First-principles data

Au2InSn2Si3 [P3m1] by r2SCAN → calculated density 7.55 g/cm^3, ΔE vs. competing phases 76 meV/atom, cohesion energy 3.76 eV atom⁻¹, density of states at the Fermi level 0.24 per eV per atom
Sc2ZrTaN5 [P-1] by r2SCAN → ΔH_f -1.80 eV atom⁻¹
NdFeTe3 [Pmc21] by r2SCAN+rVV10 → ΔH_f -0.83 eV atom⁻¹
Sc2Ag3Sb3 [Cmcm] by r2SCAN+rVV10 → calculated density 7.20 g/cm^3, ΔE vs. competing phases 58 meV/atom, cohesion energy 3.80 eV atom⁻¹, density of states at the Fermi level 0.29 per eV per atom
P4O10 [I-43m] by r2SCAN → calculated density 1.95 g/cm^3, ΔE vs. competing phases 42 meV/atom, cohesion energy 5.05 eV atom⁻¹; vs experiment: P4O10 (phase not stated): cohesive energy 5.0131 eV per atom (atomization enthalpy from thermochemical formation enthalpies); P4O10 (H-form, R3c): density 2.3 g/cm³
AuInO2 [R-3m] by r2SCAN → total magnetic moment per atom 0.00 μB per atom
Y4InN5 [I4/m] by r2SCAN → total magnetic moment per atom 0.00 μB per atom
BaZnTi2N4 [P4/nmm] by r2SCAN+rVV10 → mean atomic volume 13.8 Å³/atom
Ca3TbAlTi3O12(122) [Pc] by r2SCAN → E_surf 1.39 J/m²
Fe9B [P63/mmc] by r2SCAN → shear modulus of elasticity 77 GPa, Young's modulus 203 GPa
aluminum phosphate [P21] by r2SCAN → B_0 17 GPa; vs experiment: AlPO4 (berlinite, P3121): bulk modulus 29.3 GPa (single crystal, 298 K, adiabatic)
Mo2O2BrCl5 [P21] by r2SCAN+U+rVV10 → ΔH_f -1.18 eV atom⁻¹
pyrophanite (MnTiO3) [R-3] by r2SCAN+U → mean atomic volume 10.9 Å³/atom; vs experiment: volume 10.89 Å³/atom (diffraction)
Sr3C4Te [C2/m] by r2SCAN+rVV10 → mean atomic volume 23.3 Å³/atom
Cu4MnFeO6 [Cm] by r2SCAN+U → max. atomic moment 3.90 μ_B, μ_0M_s 0.00 T, E(lowest non-FM order) − E(FM) -33 meV per magnetic atom
La3TiO6 [F-43m] by r2SCAN+U → calculated E_gap 0.00 eV
GaTi8N4 [I4/m] by r2SCAN → total magnetic moment per atom 0.00 μB per atom
V3As2Se3 [P21/m] by HSE06+D3 → mean atomic volume 18.5 Å³/atom
Ti2VGa [Cmcm], double counting: fixed, bands: pbesol, kelvin: 600 by PBEsol+DMFT at 600 K with a fixed double counting, paramagnetic → paramagnetic DMFT band gap 0.0 eV, mass enhancement m*/m from DFT+DMFT 1.52, coefficient of the T-linear electronic heat capacity per formula unit in DMFT 16.7 mJ/(mol K²), maximum persistent local moment μ_loc (one Cartesian component, paramagnetic DMFT) 0.88 μ_B, largest DMFT instantaneous on-site magnetic moment (z component) 2.07 μ_B
K3CoFe3O8 [P1] by HSE06 → calculated direct band gap 2.68 eV, calculated density 3.10 g/cm^3, ΔE vs. competing phases 39 meV/atom
CuAuO(SeO3) [P-1] by r2SCAN+rVV10 → total magnetic moment per atom 0.00 μB per atom
Ti2GeO2 [C2/m] by r2SCAN (remark: the magnetic order is undecided) → max. atomic moment 0.43 μ_B, μ_0M_s 0.05 T, absolute spin polarisation at the Fermi level 6 %, E(lowest non-FM order) − E(FM) 0.0 meV per magnetic atom
Co3NiAlSi3(102) [P1], no spin by r2SCAN → E_surf 2.17 J/m²
Eu2Y2Se5 [C2/m] by r2SCAN → mean atomic volume 29.7 Å³/atom